Simulation summary

formula & symmetry & system & theory & remark & result & experiment \\
\hline
hexagonal CoNi$_3$ & No. 187 & - & N12 & - & Fermi-surface average of v$_F$ 2.296 10⁵ m/s; spin polarisation of the electronic states near the Fermi level -79.30 %; max. atomic spin moment m$_s$ 1.624 μ_B & CoNi3 (alloy, Fm-3m): ordered moment 1.9 μB (for Co, neutron diffuse scattering) \\
tetragonal ZrPd & No. 129 & on the lattice of NbPd & r2SCAN meta-GGA & doubtful & Fermi-surface average of v$_F$ 3.647 10⁵ m/s & - \\
tetragonal Ti$_2$CrAg & No. 123 & on the lattice of Zr2CrAg & WC & doubtful & Fermi-surface average of v$_F$ 2.510 10⁵ m/s & - \\
tetragonal In$_2$PSb & No. 115 & at 1.5 GPa & r2SCAN meta-GGA & - & Fermi-surface average of v$_F$ 10.36 10⁵ m/s & - \\
cubic lead selenide (PbSe) & No. 221 & - & MS-B86bl & - & Fermi-surface average of v$_F$ 4.620 10⁵ m/s & - \\
rhombohedral BaSrIrMg & No. 160 & -2.4% biaxial strain in the (0001) plane & vdW-DF2 & doubtful & Fermi-surface average of v$_F$ 3.618 10⁵ m/s & - \\
cubic Ti$_3$Sn & No. 221 & -1.6% biaxial strain in the (001) plane & WC & - & Fermi-surface average of v$_F$ 1.865 10⁵ m/s & - \\
hexagonal NiCuIn$_2$ & No. 187 & - & r2SCAN meta-GGA & doubtful & Fermi-surface average of v$_F$ 5.553 10⁵ m/s & - \\
cubic TiRh$_3$ & No. 221 & - & SCAN & - & Fermi-surface average of v$_F$ 4.239 10⁵ m/s & - \\
rhombohedral USn & No. 166 & - & DFT (PBEsol) & - & Fermi-surface average of v$_F$ 2.362 10⁵ m/s; spin polarisation of the electronic states near the Fermi level 59.90 %; max. atomic spin moment m$_s$ 1.798 μ_B; energy difference ΔE with respect to the P4/mmm phase -19.91 meV per atom & - \\
ScRhPtSn & I-4m2 & - & r2SCAN meta-GGA & - & Fermi-surface average of v$_F$ 3.297 10⁵ m/s & - \\
Nb3Al & P4/mmm & - & AM05 & doubtful & Fermi-surface average of v$_F$ 3.430 10⁵ m/s & - \\
trigonal AsAlNSb & No. 156 & on the lattice of InAlNSb & DFT (PBEsol) & doubtful & Fermi-surface average of v$_F$ 7.273 10⁵ m/s & - \\
gamma-CuTi-type TiAg & - & +0.8% uniaxial strain along [110] & LAK & doubtful & Fermi-surface average of v$_F$ 4.592 10⁵ m/s & - \\
rhombohedral Hf$_2$GaC & No. 160 & at 2 GPa & SCAN+rVV10 & - & Fermi-surface average of v$_F$ 6.364 10⁵ m/s & - \\
L12 Ni$_3$Sn & - & -2.4% uniaxial strain along [001] & DFT-LDA & - & Fermi-surface average of v$_F$ 1.514 10⁵ m/s & - \\
cubic CoNiAl$_2$ & No. 225 & - & SCAN & doubtful & Fermi-surface average of v$_F$ 8.656 10⁵ m/s & - \\
hexagonal Au$_2$SnSb & No. 187 & - & TPSS & doubtful & Fermi-surface average of v$_F$ 8.252 10⁵ m/s & - \\
cubic lutetium bismuthide (LuBi) & No. 221 & - & rMS-RPBEl & doubtful & Fermi-surface average of v$_F$ 4.978 10⁵ m/s & - \\
tetragonal AlTaNi$_2$ & No. 123 & - & MS2 & doubtful & Fermi-surface average of v$_F$ 4.501 10⁵ m/s & - \\
rhombohedral AgZnIn$_2$ & No. 166 & +2.4% biaxial strain in the (0001) plane & r2SCAN meta-GGA & doubtful & Fermi-surface average of v$_F$ 9.838 10⁵ m/s & - \\
L12 triiron aluminide & - & - & r2SCAN meta-GGA & doubtful & Fermi-surface average of v$_F$ 3.449 10⁵ m/s & - \\
orthorhombic AgCuAuSn & No. 47 & - & rVV10 & doubtful & Fermi-surface average of v$_F$ 10.69 10⁵ m/s & - \\
body-centered cubic tungsten & - & -1.5% uniaxial strain along [111] & DFT-LDA & - & Fermi-surface average of v$_F$ 8.063 10⁵ m/s & - \\
hexagonal palladium(II) selenide (PdSe) & No. 194 & - & HSE06 hybrid DFT & doubtful & Fermi-surface average of v$_F$ 5.591 10⁵ m/s & - \\
monoclinic AuAg & No. 11 & - & optPBE-vdW & doubtful & Fermi-surface average of v$_F$ 11.08 10⁵ m/s & - \\
Ir3Au & I4/mmm & - & DFT (PBEsol) & doubtful & Fermi-surface average of v$_F$ 3.920 10⁵ m/s & - \\
Ag2NiAu & P4/mmm & at 1.5 GPa & DFT (PBEsol) & - & Fermi-surface average of v$_F$ 4.662 10⁵ m/s & - \\
NbAg2 & Immm & - & HSE06 hybrid DFT & doubtful & Fermi-surface average of v$_F$ 5.100 10⁵ m/s & - \\
orthorhombic TaMoIrRh & No. 47 & - & DFT (PBEsol) & doubtful & Fermi-surface average of v$_F$ 5.611 10⁵ m/s & - \\
Heusler FeCo$_2$Ge & No. 225 & -3% biaxial strain in the (110) plane & SOGGA & - & Fermi-surface average of v$_F$ 2.258 10⁵ m/s; spin polarisation of the electronic states near the Fermi level -65.35 %; max. atomic spin moment m$_s$ 2.678 μ_B; energy relative to the unstrained structure 26.74 meV per atom; ⟨σ$_∥$⟩ (tension positive) -13.19 GPa & - \\
rhombohedral PtCuO$_2$ & No. 166 & - & r2SCAN meta-GGA & doubtful & Fermi-surface average of v$_F$ 3.337 10⁵ m/s & - \\